First-principles data

At the LDA level, Pb2CdSn3S6 (space group C2/m, No. 12) (remark: doubtful: the gap is so narrow that the bands may be inverted) shows a conduction-band effective mass of 0.15 mₑ. According to HSE06, ordered Cd0.8Hg0.2Se0.2Te0.8 (space group I-4, No. 82) (remark: without LO-TO splitting) has a top zone-centre optical mode of 169 cm⁻¹. At the MS0 level, Cu2YGaS4 (space group I-4, No. 82) shows an E_f of -0.93 eV/atom. At the PBEsol level, TiRuCuSn (space group I-4m2, No. 119) shows a near-Fermi-level density of states (DOS, window half-width ≈ 0.2 eV) of 0.999 states/eV per atom, a Fermi-surface average of vF of 1.742 10⁵ m/s, a G_VRH of 31.48 GPa, a Young's modulus (Voigt–Reuss–Hill average) of 89.15 GPa, an elastic stiffness c11 of 216.8 GPa and an elastic stiffness c12 of 136.6 GPa. At the HISS level, CoSnCl5F (space group P1) (at 1 GPa) shows a calculated electronic band gap of 4.37 eV. At the LDA level, Ti3Si (space group Pm-3n, No. 223) shows a lowest ω_opt(Γ) (< 0 if imaginary) of 177.6 cm⁻¹. According to HSE06, LaLuY2O6 (space group Pm, No. 6) (+1% uniaxial strain along [100], other dimensions held) has a calculated electronic band gap of 5.42 eV. According to mTASK, CaCuP (space group P63/mmc, No. 194) has a calculated electronic band gap of 0.45 eV. When CaCuP (hexagonal, planar Cu-P sheets, P63/mmc) is measured, the band gap is 0.9 eV (film, optical transmission and reflection). At the r²SCAN-L level, Rb2TeO3 (space group P321, No. 150) (-1.5% biaxial strain in the (0001) plane) shows a calculated minimum vertical band gap of 3.732 eV. According to HSE06, Na2RbPS4 (space group I-42m) has a calculated electronic band gap of 3.83 eV. According to optB88-vdW, ZrHfSn (space group P4/nmm) has an E_f of -0.40 eV/atom. According to SCAN, CaPdSi (space group P4/nmm, No. 129) has an E_f of -0.75 eV/atom. According to PET-OMat-S (machine-learned potential), RbYS2 (space group P63/mmc) (+0.75% biaxial strain in the (10-10) plane) has an E_strained − E_unstrained of 0.808 meV/atom and a mean in-plane stress (negative in compression) of 0.623 GPa. At the HSE06 level, In4AlPAs4 (space group I-4m2) shows a calculated electronic band gap of 0.95 eV. According to BEEF-vdW, Si2S3 (space group R-3m) has a volume of 18.4 A^3/atom. At the HSE06 level, LiCo2GaSe4 (space group I-42m, No. 121) shows a calculated minimum vertical band gap of 3.237 eV and a largest atomic spin magnetic moment of 2.579 μB. According to HSE06, YIn3O6 (space group R3, No. 146) has a calculated electronic band gap of 3.56 eV. At the r2SCAN level, MgTiN2 (space group R-3m) shows a lowest ω_opt(Γ) (< 0 if imaginary) of -48.63 cm⁻¹. According to PBEsol, ordered Ba2Sb0.5P0.5 (space group P4/mmm, No. 123) (on the lattice of Ba4AsP) has a phonon resistivity ρph perpendicular to c at T = 300 K of 79.03 uOhm cm, a ρc (phonon-limited, 300 K) of 82.02 uOhm cm, an electron-phonon mass enhancement parameter λ of 0.348 and an electron MFP at 300 K of 4.369 nm. According to PBEsol, AgAlSiTe2Se2 (space group C2, No. 5) has a mean high-frequency relative permittivity of 9.032 and an isotropically averaged refractive index n(λ → ∞) of 3.005. According to PBEsol, RbLiNa2SeS (space group Imm2) has a calculated electronic band gap of 1.83 eV. According to HISS, beta-Al2TiO5 (space group Cmcm, No. 63) (-1% uniaxial strain along [001]) has a calculated minimum vertical band gap of 5.779 eV. At the HSE06+D3(BJ) level, Mo3HfS7Te (space group P3m1, No. 156) shows a near-Fermi-level density of states (DOS, window half-width ≈ 0.4 eV) of 0.099 states/eV per atom, a G_VRH of 40.08 GPa, a Young's modulus (Voigt–Reuss–Hill average) of 100.2 GPa, an elastic stiffness c11 of 205.6 GPa, an elastic stiffness c12 of 74.68 GPa and an elastic stiffness c13 of 11.24 GPa. According to rev-vdW-DF2, Zr6InSi (space group Pm-3, No. 200) has a calculated electronic band gap of 0.00 eV. At the HSE06 level, La2AgCd3 (space group P-6m2, No. 187) (at 1.5 GPa) shows a near-Fermi-level density of states (DOS, window half-width ≈ 0.2 eV) of 0.574 states/eV per atom. According to MGGAC, HgInAt4 (space group I-4, No. 82) has a near-Fermi-level density of states (DOS, window half-width ≈ 0.2 eV) of 0.520 states/eV per atom. At the Stillinger-Weber (force field) level, Hg3Zn3S2Te4 (space group P3m1, No. 156) shows an elastic stiffness c44 of 18.69 GPa, a Poisson's ratio (Hill) of 0.351, an aggregate compressional wave velocity VP of 3.442 km/s, a transverse sound velocity vt of the polycrystalline aggregate of 1.648 km/s and a Debye temperature from elastic constants of 182.4 K. According to HSE06, B2 FeSi (+2% biaxial strain in the (111) plane, other dimensions held) (remark: without LO-TO splitting) has a top zone-centre optical mode of 326 cm⁻¹. In experiments on unstrained FeSi (cubic B20, P213), the highest zone-centre phonon is 454 cm⁻¹ (single crystal, 4 K, far-infrared reflectivity). According to r²SCAN+rVV10+SOC, Mg2Pb2SnS5 (space group R3m, No. 160) has a volume of 22.3 A^3/atom. At the HSE06 level, Li3AlGa2O6 (space group P-31m, No. 162) shows a volume of 8.7 A^3/atom. At the PBEsol level, RbKGaF5 (space group Pmmm, No. 47) shows a volume of 17.8 A^3/atom. According to r2SCAN, orthorhombic Bi2SiO5 (space group Cmc21, No. 36) (-1% uniaxial strain along [100]) has a length of lattice vector a of 15.08 Å, a unit cell dimension b of 5.512 Å, a lattice constant c of 5.345 Å, a mass per unit volume of 7.862 g cm⁻³, a mean nearest-neighbor separation of 1.892 Å and a shortest Si nearest-neighbour distance of 1.608 Å. Measurements on Bi2SiO5 (Cmc21) find a = 15.19, c = 5.314 Å (on the paper's own axes).